First-principles data

Hf₃ZrC₄ (space group Pm3̄m) | DFT (PBEsol) | E_f -1.01 eV/atom
rhombohedral LiNbO₃ (space group R3c) | vdW-DF2 | cell volume per atom 11.4 Å³ per atom; vs experimental value: volume = 10.62 Å³/atom (293 K, diffraction)
Fe2TaVO8 (space group Amm2) | DFT (PBE) | cell volume per atom 12.9 Å³ per atom
TiVSi₄ (010) (space group Amm2), 3.5 Å slab | r2SCAN meta-GGA | specific surface energy 2.15 J/m^2
B20 NiSi (001), 8.9 Å slab | DFT (PBEsol) | specific surface energy 1.07 J/m^2
MnFeGe₄ (100) (space group I422), 5.9 Å slab | DFT (PBE) | density of states within about 0.2 eV of the Fermi energy 0.631 states/eV per atom | max. atomic spin moment m_s 2.237 μB
L21 Co₂MnSi, indium-for-silicon substitution (In_Si), 1 of 8 replaced | r2SCAN meta-GGA (remark: doubtful: it includes the strain energy of another functional's geometry) | substitution energy E_sub 2.44 eV
W₅Mo₂ (110) (space group C2/m), 8.6 Å slab | DFT (PBEsol) | specific surface energy 3.73 J/m^2